Relaxed structures from a DFT study of Co on Ta's site in Ta3N5 (Cmcm)

They can include metastable forms and reference structures, such as a clean host or a free molecule. Learned potentials proposed many of the starting structures, and made any amorphous part.

A periodic cell (CoN100Ta59, charge +3, atomic moments summing to 1 μB), relaxed in r2SCAN with forces of up to 0.42 eV/Å left:
160
Lattice="5.8084 -5.1308 10.2984 5.8084 -5.1308 -10.2984 13.553 5.1308 0" pbc="T T T"
Ta 15.463 -1.351 -9.672
N 13.538 -1.959 -9.542
N 5.823 -4.994 -8.543
N 5.813 -4.25 -7.671
Ta 9.655 -3.066 -7.721
Ta 13.528 -3.106 -7.73
N 11.594 -2.41 -7.733
N 15.46 -2.42 -7.738
N 9.663 -4.622 -6.395
N 13.54 -4.642 -6.388
N 15.505 0.514 -6.386
N 17.396 -1.946 -5.955
N 21.328 -1.946 -5.957
N 9.687 -1.967 -5.882
N 13.543 -1.962 -5.922
Ta 9.699 -6.469 -5.8
N 5.801 -2.072 -5.755
Ta 7.749 -1.379 -5.789
Ta 11.617 -1.354 -5.771
Ta 15.466 -1.346 -5.792
Ta 19.359 -1.69 -5.665
Ta 13.54 -3.757 -4.549
Ta 17.349 -3.792 -4.533
Ta 9.695 -3.739 -4.539
Ta 15.477 1.377 -4.53
N 7.775 -3.161 -4.357
N 11.626 -3.15 -4.392
N 15.477 -3.155 -4.411
N 19.364 -3.167 -4.441
N 13.541 2.006 -4.359
Ta 5.809 -3.569 -4.289
N 3.834 -3.166 -4.342
N 19.356 -0.4 -4.209
N 9.702 -5.604 -3.954
N 13.581 -5.605 -3.944
N 7.804 -0.465 -3.909
N 11.633 -0.471 -3.928
N 15.443 -0.478 -3.942
N 11.618 -7.806 -2.589
Ta 9.617 -7.088 -2.595
Ta 13.629 -7.106 -2.594
N 9.713 -2.685 -2.572
N 13.567 -2.703 -2.585
N 17.435 -2.672 -2.618
N 5.815 -2.639 -2.56
N 21.269 -2.636 -2.63
Ta 3.793 -1.952 -2.562
Ta 7.84 -1.969 -2.561
Ta 11.65 -2.014 -2.584
Ta 15.487 -2.008 -2.59
N 11.615 2.454 -2.555
Ta 13.526 3.173 -2.625
Ta 19.345 -1.945 -2.528
N 15.454 2.483 -2.543
N 19.361 -0.437 -1.282
N 9.668 -5.611 -1.235
N 13.57 -5.616 -1.235
N 17.438 -5.602 -1.235
N 21.252 -5.604 -1.227
N 3.889 -0.468 -1.204
N 7.776 -0.472 -1.211
N 11.608 -0.489 -1.238
N 15.52 -0.487 -1.242
Ta 11.616 -8.761 -0.864
N 9.651 -8.306 -0.81
N 13.567 -8.303 -0.79
N 3.891 -3.16 -0.775
N 7.763 -3.159 -0.768
N 11.631 -3.157 -0.766
N 15.498 -3.156 -0.772
N 19.359 -3.112 -0.821
N 13.551 1.934 -0.753
N 9.666 1.98 -0.757
Ta 9.701 -3.773 -0.61
Ta 13.556 -3.781 -0.621
Ta 17.418 -3.758 -0.632
Ta 21.294 -3.759 -0.626
Ta 5.836 -3.725 -0.582
Ta 11.551 1.334 -0.638
Ta 15.559 1.337 -0.632
Ta 7.731 1.379 -0.612
Ta 13.548 3.452 0.498
Ta 9.681 -6.533 0.64
Ta 13.542 -6.533 0.645
Ta 17.419 -6.488 0.611
Ta 7.772 -1.36 0.628
Ta 11.627 -1.387 0.618
Ta 15.494 -1.388 0.617
Ta 19.363 -1.372 0.616
Ta 3.89 -1.342 0.636
N 11.608 -7.308 0.714
N 15.479 -7.093 0.734
N 17.439 -1.968 0.747
N 21.296 -1.963 0.725
N 5.826 -1.968 0.755
N 9.694 -1.98 0.761
N 13.564 -1.969 0.759
N 11.587 3.17 0.769
N 15.518 3.165 0.767
N 9.744 -4.666 1.221
N 13.502 -4.66 1.217
N 5.821 -4.647 1.207
N 17.433 -4.631 1.209
N 21.315 -4.617 1.219
N 3.847 0.507 1.239
N 7.737 0.49 1.227
N 11.579 0.478 1.205
N 15.529 0.476 1.205
Co 11.608 -7.564 2.634
N 9.654 -7.378 2.585
N 13.566 -7.373 2.587
Ta 5.828 -3.11 2.565
Ta 9.698 -3.128 2.569
Ta 13.551 -3.126 2.568
Ta 17.431 -3.108 2.566
Ta 21.322 -3.069 2.576
N 3.901 -2.426 2.562
N 7.761 -2.439 2.567
N 11.627 -2.428 2.568
N 15.501 -2.434 2.566
N 19.379 -2.384 2.56
Ta 11.57 1.997 2.562
Ta 15.53 1.998 2.56
N 13.553 2.608 2.559
N 9.724 -4.655 3.925
N 5.823 -4.649 3.916
N 13.516 -4.648 3.928
N 17.431 -4.633 3.919
N 11.574 0.482 3.925
N 15.544 0.483 3.925
N 5.823 -1.97 4.372
N 9.691 -1.972 4.373
N 13.562 -1.959 4.371
N 17.434 -1.971 4.379
N 21.281 -1.972 4.419
Ta 9.668 -6.512 4.512
Ta 7.767 -1.361 4.509
Ta 11.624 -1.383 4.518
Ta 15.492 -1.385 4.517
Ta 19.357 -1.373 4.524
Ta 5.837 -3.737 5.708
Ta 9.692 -3.761 5.757
Ta 13.559 -3.768 5.767
Ta 17.417 -3.757 5.764
Ta 15.577 1.34 5.756
N 3.896 -3.16 5.904
N 7.754 -3.152 5.903
N 11.626 -3.15 5.904
N 15.495 -3.14 5.904
N 9.628 -5.593 6.387
N 11.616 -0.48 6.374
N 15.506 -0.475 6.376
N 19.353 -0.448 6.397
N 9.7 -2.676 7.715
N 13.559 -2.698 7.724
Ta 11.641 -2.011 7.722
Ta 15.483 -2.005 7.726
N 19.35 -0.445 9.238
N 11.617 -3.147 9.534
Ta 9.687 -3.741 9.688

A periodic cell (CoN100Ta59, charge +3, atomic moments summing to 1 μB), relaxed in r2SCAN with forces of up to 0.17 eV/Å left:
160
Lattice="5.8084 -5.1308 10.2984 5.8084 -5.1308 -10.2984 13.553 5.1308 0" pbc="T T T"
Ta 15.465 -1.346 -9.673
N 13.545 -1.961 -9.539
N 5.805 -4.727 -8.329
Ta 9.666 -3.086 -7.725
Ta 13.534 -3.102 -7.724
N 11.607 -2.396 -7.725
N 15.464 -2.417 -7.725
N 5.815 -4.666 -7.163
N 9.684 -4.627 -6.384
N 13.546 -4.639 -6.38
N 15.488 0.514 -6.371
N 5.804 -2.132 -5.868
N 9.682 -1.955 -5.897
N 13.544 -1.96 -5.911
N 17.4 -1.933 -5.94
N 21.329 -1.935 -5.941
Ta 9.705 -6.473 -5.784
Ta 7.746 -1.393 -5.813
Ta 11.618 -1.348 -5.772
Ta 15.465 -1.345 -5.777
Ta 19.361 -1.635 -5.672
Ta 17.365 -3.779 -4.528
Ta 9.697 -3.737 -4.54
Ta 13.544 -3.749 -4.542
Ta 15.477 1.384 -4.526
N 3.84 -3.161 -4.357
N 7.769 -3.161 -4.374
N 11.624 -3.141 -4.39
N 15.482 -3.147 -4.4
N 19.366 -3.143 -4.449
Ta 5.81 -3.58 -4.3
N 13.549 2.027 -4.346
N 19.355 -0.398 -4.144
N 9.697 -5.595 -3.939
N 13.589 -5.6 -3.934
N 7.757 -0.48 -3.932
N 11.634 -0.464 -3.922
N 15.448 -0.467 -3.929
N 11.622 -7.789 -2.581
Ta 9.615 -7.081 -2.584
Ta 13.639 -7.1 -2.585
N 5.813 -2.655 -2.57
N 9.709 -2.674 -2.573
N 13.566 -2.695 -2.58
N 17.438 -2.66 -2.611
N 21.266 -2.634 -2.617
Ta 7.832 -1.968 -2.565
Ta 11.648 -2.004 -2.579
Ta 15.488 -1.998 -2.581
Ta 3.804 -1.948 -2.566
Ta 13.534 3.204 -2.605
Ta 19.342 -1.93 -2.538
N 11.63 2.47 -2.539
N 15.457 2.496 -2.533
N 19.357 -0.434 -1.265
N 9.669 -5.607 -1.221
N 13.574 -5.612 -1.221
N 17.442 -5.595 -1.229
N 21.256 -5.599 -1.223
N 3.89 -0.464 -1.211
N 7.782 -0.469 -1.216
N 11.623 -0.473 -1.229
N 15.51 -0.469 -1.233
Ta 11.618 -8.711 -0.849
N 9.647 -8.296 -0.794
N 13.579 -8.294 -0.778
N 3.894 -3.151 -0.767
N 7.762 -3.153 -0.769
N 11.631 -3.149 -0.762
N 15.499 -3.142 -0.767
N 19.356 -3.104 -0.806
N 9.674 1.983 -0.751
N 13.557 1.983 -0.7
Ta 9.701 -3.767 -0.606
Ta 13.559 -3.772 -0.617
Ta 17.422 -3.751 -0.624
Ta 5.839 -3.724 -0.572
Ta 21.286 -3.749 -0.623
Ta 7.736 1.382 -0.609
Ta 11.558 1.351 -0.622
Ta 15.562 1.354 -0.616
Ta 13.553 3.496 0.524
Ta 17.426 -6.479 0.622
Ta 7.775 -1.356 0.629
Ta 11.631 -1.375 0.626
Ta 15.493 -1.374 0.625
Ta 19.36 -1.37 0.622
Ta 3.898 -1.342 0.633
N 11.613 -7.251 0.702
N 15.492 -7.088 0.745
Ta 9.68 -6.527 0.661
Ta 13.552 -6.524 0.663
N 21.29 -1.959 0.74
N 5.831 -1.964 0.761
N 9.697 -1.974 0.766
N 13.565 -1.964 0.764
N 17.434 -1.959 0.755
N 11.591 3.194 0.789
N 15.522 3.195 0.79
N 9.725 -4.659 1.226
N 13.527 -4.654 1.225
N 5.826 -4.641 1.217
N 17.438 -4.622 1.218
N 21.296 -4.618 1.222
N 3.875 0.504 1.234
N 7.737 0.492 1.229
N 11.586 0.491 1.217
N 15.531 0.492 1.216
Co 11.615 -7.9 2.574
N 9.666 -7.482 2.572
N 13.559 -7.484 2.572
Ta 5.833 -3.105 2.574
Ta 9.7 -3.122 2.574
Ta 13.555 -3.12 2.574
Ta 17.432 -3.098 2.574
Ta 21.313 -3.088 2.574
N 3.907 -2.421 2.574
N 7.765 -2.43 2.574
N 11.631 -2.421 2.574
N 15.501 -2.42 2.574
N 19.37 -2.373 2.574
Ta 11.575 2.014 2.574
Ta 15.529 2.016 2.574
N 13.556 2.651 2.575
N 9.721 -4.659 3.921
N 13.529 -4.653 3.923
N 5.826 -4.64 3.928
N 17.439 -4.622 3.93
N 11.586 0.492 3.933
N 15.53 0.493 3.933
N 5.831 -1.967 4.388
N 9.698 -1.973 4.381
N 13.565 -1.964 4.383
N 17.434 -1.958 4.392
N 21.291 -1.957 4.407
Ta 9.677 -6.527 4.487
Ta 7.775 -1.357 4.52
Ta 11.631 -1.375 4.523
Ta 15.493 -1.374 4.524
Ta 19.36 -1.368 4.527
Ta 5.841 -3.726 5.721
Ta 9.702 -3.767 5.753
Ta 13.559 -3.771 5.764
Ta 17.425 -3.749 5.773
Ta 15.566 1.354 5.765
N 3.895 -3.152 5.914
N 7.763 -3.155 5.916
N 11.631 -3.148 5.909
N 15.5 -3.142 5.915
N 9.677 -5.607 6.367
N 11.625 -0.472 6.377
N 15.508 -0.468 6.382
N 19.357 -0.437 6.413
N 9.709 -2.673 7.721
N 13.566 -2.696 7.727
Ta 11.649 -2.003 7.726
Ta 15.489 -1.999 7.729
N 19.356 -0.404 9.286
N 11.625 -3.14 9.538
Ta 9.697 -3.736 9.687

A periodic cell (CoN50Ta29, charge +3, atomic moments summing to 2.9 μB), relaxed in r2SCAN with forces of up to 0.28 eV/Å left:
80
Lattice="0 -10.2616 0 0 0 10.2984 -9.6807 -5.1308 0" pbc="T T T"
Ta -9.676 -6.79 0.531
Ta -3.871 -11.622 0.635
Ta -5.8 -6.493 0.63
N -5.799 -12.233 0.732
Ta -7.712 -11.675 0.662
N -0.003 -7.27 0.672
N -3.881 -7.113 0.73
Ta -1.962 -6.545 0.666
N -7.727 -7.08 0.802
N -1.949 -1.952 0.796
N -7.74 -9.797 1.212
N -3.869 -9.772 1.228
N -1.939 -4.665 1.211
N -5.817 -4.641 1.223
N -0.01 -9.947 1.987
Co -0.004 -7.919 2.522
N -7.7 -12.598 2.571
Ta -7.718 -8.274 2.575
Ta -3.881 -8.24 2.578
N -5.793 -7.557 2.575
N -1.989 -7.445 2.573
Ta -5.817 -3.11 2.577
Ta -1.977 -3.147 2.575
N -0.002 -2.503 2.574
N -3.888 -2.435 2.572
N -0.004 -9.84 3.14
N -7.748 -9.799 3.938
N -3.866 -9.776 3.922
N -1.923 -4.667 3.939
N -5.81 -4.642 3.924
N -7.727 -7.081 4.347
N -5.804 -12.239 4.412
N -3.879 -7.118 4.417
N -1.951 -1.953 4.352
Ta -7.732 -11.681 4.486
Ta -3.876 -11.627 4.517
N -0.004 -7.27 4.477
Ta -1.947 -6.55 4.478
Ta -5.798 -6.492 4.522
Ta -9.677 -6.789 4.619
Ta -7.7 -8.936 5.768
Ta -3.898 -8.895 5.754
Ta -5.783 -3.767 5.757
Ta -1.985 -3.804 5.768
N -7.71 -13.435 5.948
N -9.677 -8.264 5.868
N -5.83 -8.296 5.925
N -1.965 -8.304 5.949
N -3.849 -3.17 5.92
Ta -0.002 -8.699 5.981
N -9.678 -5.538 6.19
N -7.717 -10.749 6.372
N -3.865 -10.743 6.363
N -5.81 -5.612 6.368
N -1.979 -5.617 6.374
N -5.737 -12.911 7.724
Ta -7.576 -12.227 7.724
Ta -3.797 -12.23 7.724
N -7.822 -7.764 7.724
N -3.934 -7.792 7.726
N 0 -7.744 7.723
Ta -5.858 -7.106 7.724
Ta -2.088 -7.092 7.722
Ta -9.668 -6.951 7.725
N -1.85 -2.635 7.723
N -7.715 -10.747 9.07
N -3.852 -10.743 9.08
N -5.809 -5.611 9.079
N -1.966 -5.616 9.071
N -9.678 -5.539 9.252
N -7.713 -13.432 9.505
Ta -0.005 -8.699 9.46
N -5.832 -8.296 9.526
N -1.966 -8.302 9.505
N -3.85 -3.169 9.529
N -9.677 -8.27 9.577
Ta -7.705 -8.935 9.677
Ta -3.902 -8.898 9.689
Ta -5.785 -3.769 9.686
Ta -1.985 -3.803 9.677

A periodic cell (CoN50Ta29, charge +4), relaxed in HSE06 with forces of up to 0.22 eV/Å left:
80
Lattice="0 -10.2616 0 0 0 10.2984 -9.6807 -5.1308 0" pbc="T T T"
Ta -9.677 -6.826 0.521
Ta -7.709 -11.674 0.645
Ta -3.873 -11.635 0.632
Ta -5.799 -6.502 0.625
Ta -1.966 -6.546 0.648
N -0.001 -7.318 0.729
N -5.81 -12.249 0.757
N -7.722 -7.103 0.792
N -3.871 -7.122 0.754
N -1.955 -1.974 0.789
N -7.743 -9.799 1.203
N -3.855 -9.781 1.218
N -1.94 -4.668 1.202
N -5.832 -4.649 1.22
N -0.013 -9.683 2.026
N -7.763 -12.624 2.571
Ta -7.707 -8.281 2.572
Ta -3.866 -8.258 2.572
Co -0.003 -7.791 2.569
N -5.786 -7.59 2.57
N -1.922 -7.466 2.572
Ta -1.987 -3.152 2.572
Ta -5.834 -3.128 2.575
N -3.896 -2.458 2.573
N -0.002 -2.461 2.573
N -9.673 -14.795 3.151
N -7.73 -9.8 3.943
N -3.851 -9.78 3.924
N -5.83 -4.652 3.932
N -1.939 -4.666 3.944
N -5.81 -12.248 4.388
N -0.002 -7.312 4.415
N -7.724 -7.105 4.353
N -3.871 -7.125 4.388
N -1.956 -1.974 4.357
Ta -7.712 -11.675 4.503
Ta -3.873 -11.632 4.518
Ta -5.8 -6.506 4.524
Ta -1.965 -6.542 4.495
Ta -9.677 -6.825 4.628
Ta -7.685 -8.934 5.762
Ta -3.887 -8.908 5.75
Ta -5.795 -3.771 5.755
Ta -2 -3.802 5.764
N -7.72 -13.423 5.946
N -9.676 -8.266 5.875
N -5.816 -8.295 5.925
N -1.958 -8.29 5.943
N -3.861 -3.164 5.92
Ta -0.001 -8.72 5.983
N 0 -0.413 6.175
N -7.748 -10.752 6.363
N -3.865 -10.748 6.356
N -5.806 -5.615 6.354
N -1.956 -5.619 6.366
N -5.748 -12.908 7.724
Ta -7.58 -12.227 7.725
Ta -3.808 -12.229 7.725
N -7.817 -7.764 7.724
N -3.923 -7.785 7.723
N 0 -7.787 7.722
Ta -5.849 -7.104 7.722
Ta -2.084 -7.091 7.721
Ta -9.669 -6.971 7.719
N -1.856 -2.635 7.722
N -7.727 -10.75 9.078
N -3.859 -10.747 9.091
N -5.805 -5.617 9.086
N -1.949 -5.619 9.078
N -9.679 -5.547 9.268
N -7.72 -13.423 9.499
Ta -0.004 -8.723 9.456
N -5.817 -8.293 9.524
N -1.957 -8.292 9.504
N -3.864 -3.166 9.526
N -9.678 -8.264 9.569
Ta -7.685 -8.934 9.678
Ta -3.887 -8.904 9.69
Ta -5.796 -3.777 9.69
Ta -2.003 -3.802 9.681

A periodic cell (CoN50Ta29, charge +4, net moment 2 μB), relaxed in HSE06 with forces of up to 0.67 eV/Å left:
80
Lattice="0 -10.2616 0 0 0 10.2984 -9.6807 -5.1308 0" pbc="T T T"
Ta -9.678 -6.86 0.502
Ta -7.705 -11.673 0.624
Ta -3.87 -11.625 0.633
Ta -5.803 -6.494 0.627
Ta -1.969 -6.539 0.634
N -5.808 -12.25 0.75
N -0.008 -7.275 0.688
N -3.878 -7.129 0.748
N -7.729 -7.089 0.806
N -1.953 -1.957 0.802
N -7.733 -9.798 1.191
N -3.856 -9.774 1.228
N -1.947 -4.661 1.19
N -5.837 -4.642 1.224
N -9.652 -15.137 2.012
N -7.78 -12.535 2.575
Ta -7.716 -8.303 2.571
Ta -3.875 -8.227 2.572
N -5.775 -7.606 2.572
N -1.903 -7.373 2.571
Co -0.01 -7.356 2.572
Ta -1.985 -3.169 2.573
Ta -5.837 -3.093 2.575
N -3.911 -2.468 2.573
N -0.003 -2.547 2.573
N -9.639 -15.133 3.098
N -3.846 -9.773 3.921
N -5.837 -4.641 3.926
N -7.731 -9.8 3.956
N -1.953 -4.661 3.958
N -7.727 -7.09 4.338
N -1.952 -1.96 4.344
N -5.808 -12.252 4.396
N -3.876 -7.124 4.395
Ta -7.709 -11.675 4.526
Ta -3.871 -11.624 4.516
N -0.004 -7.282 4.458
Ta -5.806 -6.494 4.524
Ta -1.973 -6.537 4.522
Ta -9.678 -6.858 4.64
Ta -3.891 -8.9 5.748
Ta -7.677 -8.941 5.776
Ta -5.788 -3.767 5.752
Ta -2.007 -3.805 5.779
N -9.676 -8.288 5.892
N -5.817 -8.286 5.923
N -1.958 -8.29 5.948
N -3.862 -3.156 5.918
N -7.718 -13.425 5.955
Ta -0.001 -8.724 5.979
N -9.679 -5.552 6.173
N -7.71 -10.746 6.385
N -3.871 -10.743 6.352
N -5.804 -5.613 6.353
N -1.976 -5.613 6.383
N -9.68 -12.925 7.726
N -5.742 -12.916 7.724
Ta -7.575 -12.239 7.724
Ta -3.812 -12.219 7.725
N -7.812 -7.759 7.725
N -3.927 -7.795 7.725
Ta -5.845 -7.099 7.723
Ta -2.087 -7.105 7.727
Ta -9.668 -6.968 7.719
N -1.862 -2.626 7.721
N -7.707 -10.746 9.063
N -3.86 -10.743 9.094
N -5.802 -5.615 9.091
N -1.991 -5.612 9.061
N -9.677 -5.556 9.263
N -7.718 -13.424 9.499
Ta 0 -8.727 9.465
N -9.679 -8.29 9.549
N -5.819 -8.287 9.526
N -1.956 -8.293 9.501
N -3.864 -3.157 9.529
Ta -7.678 -8.939 9.666
Ta -3.893 -8.897 9.697
Ta -5.79 -3.772 9.694
Ta -2.012 -3.807 9.665

A periodic cell (CoN50Ta29, charge +2), relaxed in HSE06 with forces of up to 0.45 eV/Å left:
80
Lattice="0 -10.2616 0 0 0 10.2984 -9.6807 -5.1308 0" pbc="T T T"
Ta -3.878 -11.645 0.639
Ta -9.677 -6.768 0.575
Ta -5.794 -6.513 0.636
Ta -7.74 -11.671 0.679
N -0.001 -7.202 0.674
Ta -1.935 -6.543 0.684
N -5.801 -12.264 0.755
N -7.727 -7.127 0.795
N -3.88 -7.14 0.753
N -1.951 -1.991 0.793
N -7.762 -9.796 1.22
N -3.863 -9.79 1.241
N -5.824 -4.658 1.239
N -1.921 -4.663 1.217
N -0.007 -9.85 1.345
N -0.006 -9.414 2.456
N -7.724 -12.552 2.591
Ta -7.71 -8.283 2.587
Ta -3.858 -8.243 2.59
N -5.785 -7.59 2.586
Co -0.004 -7.626 2.601
N -1.964 -7.398 2.594
Ta -1.982 -3.151 2.587
Ta -5.84 -3.109 2.589
N -3.895 -2.461 2.585
N 0 -2.472 2.577
N -3.857 -9.786 3.94
N -5.823 -4.652 3.942
N -7.743 -9.809 3.956
N -1.929 -4.673 3.956
N -5.805 -12.261 4.42
N -7.717 -7.109 4.362
N -3.875 -7.137 4.421
N -1.956 -1.979 4.366
Ta -7.737 -11.693 4.52
Ta -3.874 -11.638 4.537
N -0.002 -7.296 4.519
Ta -1.938 -6.558 4.511
Ta -5.797 -6.503 4.544
Ta -9.674 -6.805 4.636
Ta -7.689 -8.947 5.778
Ta -3.887 -8.9 5.769
Ta -5.795 -3.773 5.77
Ta -1.997 -3.817 5.78
N -9.676 -8.271 5.866
N -5.819 -8.3 5.941
N -3.86 -3.173 5.936
N -7.706 -13.428 5.971
Ta -0.002 -8.71 6.02
N -1.97 -8.294 5.971
N -9.679 -5.539 6.143
N -7.717 -10.753 6.395
N -3.869 -10.754 6.367
N -5.803 -5.624 6.373
N -1.976 -5.622 6.399
N -5.755 -12.927 7.744
Ta -3.814 -12.244 7.741
N -7.795 -7.781 7.727
N -3.918 -7.806 7.747
Ta -5.843 -7.12 7.742
N -1.879 -2.647 7.719
Ta -7.603 -12.248 7.757
N -0.002 -7.807 7.77
Ta -2.063 -7.111 7.757
Ta -9.669 -7.009 7.767
N -7.683 -10.754 9.09
N -3.86 -10.753 9.105
N -5.808 -5.622 9.104
N -1.998 -5.621 9.093
N -9.674 -5.602 9.175
N -7.723 -13.438 9.53
N -9.679 -8.278 9.538
N -5.825 -8.302 9.535
N -1.955 -8.307 9.534
N -3.857 -3.172 9.535
Ta -0.005 -8.768 9.615
Ta -7.711 -8.939 9.685
Ta -3.893 -8.901 9.715
Ta -5.791 -3.773 9.715
Ta -1.978 -3.804 9.688

A periodic cell (CoN50Ta29, charge +2), relaxed in HSE06 with forces of up to 0.35 eV/Å left:
80
Lattice="0 -10.2616 0 0 0 10.2984 -9.6807 -5.1308 0" pbc="T T T"
Ta -9.676 -6.798 0.546
Ta -3.878 -11.642 0.639
Ta -5.793 -6.513 0.636
N -5.799 -12.268 0.75
Ta -7.741 -11.681 0.684
N -0.001 -7.216 0.66
N -3.881 -7.146 0.746
Ta -1.932 -6.549 0.689
N -7.727 -7.121 0.793
N -1.951 -1.988 0.791
N -7.773 -9.8 1.217
N -3.866 -9.79 1.245
N -5.823 -4.66 1.241
N -1.91 -4.665 1.216
N -0.014 -9.899 1.425
N -0.014 -9.469 2.512
N -7.708 -12.527 2.595
Ta -7.714 -8.283 2.581
Ta -3.865 -8.239 2.59
N -5.785 -7.59 2.583
Co -0.006 -7.515 2.613
N -1.98 -7.372 2.596
Ta -1.979 -3.152 2.583
Ta -5.835 -3.104 2.589
N -3.894 -2.461 2.582
N -0.001 -2.482 2.57
N -3.86 -9.784 3.938
N -5.823 -4.651 3.941
N -7.748 -9.806 3.955
N -1.925 -4.672 3.957
N -5.798 -12.266 4.426
N -7.721 -7.106 4.354
N -3.884 -7.142 4.43
N -1.955 -1.974 4.357
Ta -7.735 -11.689 4.514
Ta -3.873 -11.636 4.537
N -0.002 -7.269 4.549
Ta -1.942 -6.556 4.506
Ta -5.799 -6.502 4.543
Ta -9.675 -6.805 4.624
Ta -7.688 -8.949 5.779
Ta -3.889 -8.9 5.768
Ta -5.793 -3.771 5.77
Ta -1.996 -3.816 5.783
N -9.675 -8.268 5.862
N -5.822 -8.301 5.941
N -3.857 -3.174 5.935
N -7.707 -13.434 5.978
Ta -0.003 -8.7 6.021
N -1.97 -8.301 5.978
N -9.678 -5.537 6.138
N -7.701 -10.752 6.397
N -3.867 -10.754 6.368
N -5.802 -5.624 6.372
N -1.991 -5.619 6.399
N -5.746 -12.928 7.744
Ta -3.811 -12.242 7.738
N -7.8 -7.782 7.724
N -3.924 -7.809 7.747
Ta -5.844 -7.118 7.74
Ta -9.667 -7.006 7.746
N -1.873 -2.648 7.719
Ta -7.59 -12.245 7.758
N 0 -7.794 7.776
Ta -2.071 -7.109 7.756
N -7.676 -10.757 9.09
N -3.859 -10.756 9.103
N -5.804 -5.624 9.104
N -2.004 -5.625 9.091
N -9.673 -5.598 9.175
N -7.72 -13.448 9.524
N -9.679 -8.288 9.531
N -5.826 -8.306 9.534
N -1.957 -8.317 9.526
N -3.854 -3.176 9.536
Ta -0.005 -8.763 9.58
Ta -7.704 -8.944 9.681
Ta -3.893 -8.905 9.714
Ta -5.792 -3.774 9.714
Ta -1.985 -3.812 9.683

A periodic cell (CoN50Ta29, net moment 2 μB), relaxed in HSE06 with forces of up to 0.27 eV/Å left:
80
Lattice="0 -10.2616 0 0 0 10.2984 -9.6807 -5.1308 0" pbc="T T T"
Ta -3.86 -11.641 0.614
Ta -9.677 -6.473 0.637
Ta -5.813 -6.505 0.613
Ta -7.723 -11.655 0.664
Ta -1.949 -6.511 0.653
N -5.805 -12.239 0.763
N -7.742 -7.102 0.77
N -3.87 -7.106 0.784
N -0.007 -7.138 0.85
N -1.935 -1.968 0.763
N -7.737 -9.778 1.219
N -3.878 -9.786 1.212
N -0.007 -9.749 1.242
N -5.815 -4.654 1.21
N -1.951 -4.639 1.217
N -7.735 -12.68 2.57
Ta -3.892 -8.278 2.572
Co -0.023 -8.328 2.55
Ta -7.755 -8.248 2.573
N -5.805 -7.598 2.572
N -1.908 -7.537 2.572
Ta -5.827 -3.137 2.572
Ta -1.953 -3.111 2.574
N -3.876 -2.434 2.571
N -0.004 -2.425 2.572
N -7.726 -9.781 3.929
N -3.869 -9.786 3.937
N -0.001 -9.753 3.908
N -5.809 -4.654 3.936
N -1.954 -4.639 3.93
N -0.012 -7.138 4.29
N -5.806 -12.242 4.378
N -7.742 -7.104 4.374
N -3.873 -7.107 4.361
N -1.936 -1.97 4.38
Ta -7.73 -11.66 4.478
Ta -3.862 -11.642 4.535
Ta -9.679 -6.467 4.511
Ta -5.816 -6.505 4.537
Ta -1.952 -6.511 4.495
Ta -0.001 -8.887 5.726
Ta -7.75 -8.902 5.751
Ta -3.866 -8.892 5.769
Ta -5.812 -3.758 5.769
Ta -1.924 -3.765 5.756
N -7.745 -13.399 5.894
N -9.675 -8.27 5.912
N -5.803 -8.287 5.913
N -1.933 -8.266 5.898
N -3.868 -3.155 5.915
N -7.792 -10.751 6.347
N -9.679 -5.599 6.348
N -3.866 -10.742 6.368
N -5.813 -5.613 6.366
N -1.891 -5.616 6.353
N -9.677 -12.968 7.725
N -5.814 -12.952 7.723
Ta -7.751 -12.265 7.718
Ta -3.854 -12.277 7.723
N -7.74 -7.817 7.726
N -3.859 -7.82 7.724
Ta -9.662 -7.136 7.723
Ta -5.799 -7.148 7.724
Ta -1.906 -7.138 7.723
N -1.925 -2.681 7.724
N -7.782 -10.75 9.088
N -3.856 -10.742 9.076
N -9.67 -5.597 9.099
N -5.807 -5.613 9.079
N -1.89 -5.615 9.088
N -9.675 -8.268 9.54
N -5.803 -8.287 9.537
N -3.868 -3.157 9.532
N -7.746 -13.397 9.552
N -1.934 -8.266 9.551
Ta -7.753 -8.905 9.69
Ta -3.869 -8.892 9.673
Ta -0.003 -8.878 9.704
Ta -5.813 -3.756 9.671
Ta -1.926 -3.764 9.688
